First-principles data

## tetragonal LaZr2N3 (lanthanum zirconium nitride) [#139]
GGA-PBEsol results
formation energy from the elements: -1.56 eV/atom

## rock-salt lead monoselenide, -3.6% uniaxial strain parallel to [111]
GFN1-xTB (tight binding) results
softest optical mode frequency at q = 0 (negative if unstable): -69.89 cm-1

## rhombohedral Hg2Cu3S5 (mercury copper sulfide) [#160]
HSE06 hybrid DFT results
formation energy from the elements: -0.08 eV/atom

## monoclinic ordered Sn0.5Ge0.5S2 [#4]
r2SCAN meta-GGA results
me*: 0.48 mₑ

## orthorhombic NaAcPb2Se2S2 [#44]
r²SCAN+rVV10 results
atomic volume: 27.9 Å³ per atom

## orthorhombic GaAl2P3 (gallium aluminum phosphide) [#71]
GGA-PBEsol results
remark: without LO-TO splitting
top zone-centre optical mode: 312 cm-1

## rutile GeO2 [P42/mnm]
SCAN0 results
calculated band-gap energy: 4.90 eV
experimental value: band gap = 4.68 eV (rutile)

## eta-trimanganese dinitride
r²SCAN+rVV10 results
DOS near EF (about ±0.4 eV): 0.318 states/eV per atom
maximum atom-resolved spin moment: 3.503 Bohr magnetons
experimental value: ordered moment = 3.4 μB (for Mn, 11 K, neutron powder diffraction)